Computed values

Rb2KGe3Cl9 (P21/m) was studied in r2SCAN+rVV10, where its V/N equals 28.9 Å³/atom.
YRh6B4 (yttrium rhodium boride) (P-6m2) was studied in r²SCAN, where its ΔH_f equals -0.41 eV per atom.
Within r2SCAN+D4, INTh (P4/nmm) is found to have a ΔH_f of -2.07 eV per atom.
Within GGA-PBEsol, intermetallic LaCd (Pmma) is found to have a magnetic moment per atom of 0.00 μB/atom.
Within r²SCAN, Pt4Zn5Ge3 (P-43m) is found to have a ΔH_f of -0.40 eV per atom.
AsBNb2 (P6_3/mmc) was studied in r2SCAN, from the Fermi surface, where its average plasma frequency equals 3.13 eV.
ScI3 (scandium iodide) (R-3) was studied in r2SCAN+rVV10, where its highest Γ-point phonon frequency without LO–TO splitting equals 256 1/cm, its dominant Raman peak position (120–400 cm⁻¹ window) equals 123 1/cm, its Raman scattering efficiency of the strongest peak in the 120–400 cm⁻¹ range equals 1187.3 10⁻⁹ per cm and steradian, its total Raman dS/dΩ (non-LO modes, 120–400 cm⁻¹) equals 1404.6 10⁻⁹ per cm and steradian and its fraction of the full spectrum's integrated Raman intensity due to the strongest line from 120 to 400 cm⁻¹ equals 54 %.
chalcopyrite AgAlS2 (I-42d) was studied in r²SCAN, where its density equals 3.89 g/cc, its decomposition energy ΔE_d (compound minus competing phases) equals -79 meV atom⁻¹ and its atomization energy per atom equals 4.01 eV per atom. Measurements on it find a density of 3.94 g/cm³ (chalcopyrite).
SnTaN3 (tin tantalum nitride) (Cc) was studied in r²SCAN, where its ΔH_f equals -0.35 eV per atom.
Within r²SCAN, RbMo3S3 (rubidium molybdenum sulfide) (P6_3/m) is found to have a principal plasma energy ratio ħω_p,mid/ħω_p,max of 0.01, an imaginary part of the interband dielectric function averaged over 800–2500 nm of 0.1, a volume-normalized absorption cross-section of a small spherical particle in water, averaged over λ = 700–1350 nm of 0.9 μm² per μm³ and a volume-normalized absorption cross-section of a small spherical particle in water, averaged over λ = 400–700 nm of 4.8 μm² per μm³.
Within r2SCAN+rVV10, BiBrSe (Pnma) (remark: without LO-TO splitting) is found to have a highest optical phonon frequency at Γ of 191 1/cm. When BiBrSe (Pnma) is measured, the highest zone-centre phonon is 180 cm⁻¹ (film, Raman).
H4K2O6Os (I4/mmm) was studied in r2SCAN+rVV10, at 0 K, by one route, where its spontaneous polarisation equals 0.0 μC/cm².
Br4KSb (C2/c) was studied in an independent-particle absorption spectrum (r2SCAN+rVV10, shifted to HSE06's gap), where its birefringence (λ = 589 nm) equals 0.117, its optical constant n at 589 nm equals 2.21 and its calculated absorption onset relative to the band gap equals 0.00 eV.
K2SrAu3Sb3 (P63/mcm) was studied in r2SCAN+rVV10, where its density equals 6.99 g/cc, its decomposition energy ΔE_d (compound minus competing phases) equals 39 meV atom⁻¹, its atomization energy per atom equals 3.22 eV per atom and its DOS at the Fermi level equals 0.64 per eV per atom.
Na3Hg3Pb2Sb (P63/mcm) was studied in r²SCAN, where its density equals 8.38 g/cc, its atomization energy per atom equals 1.62 eV per atom and its DOS at the Fermi level equals 0.281 per eV per atom.
Within r²SCAN, MgBe2F6 (magnesium beryllium fluoride) (P1) (remark: without LO-TO splitting) is found to have a highest optical phonon frequency at Γ of 916 1/cm.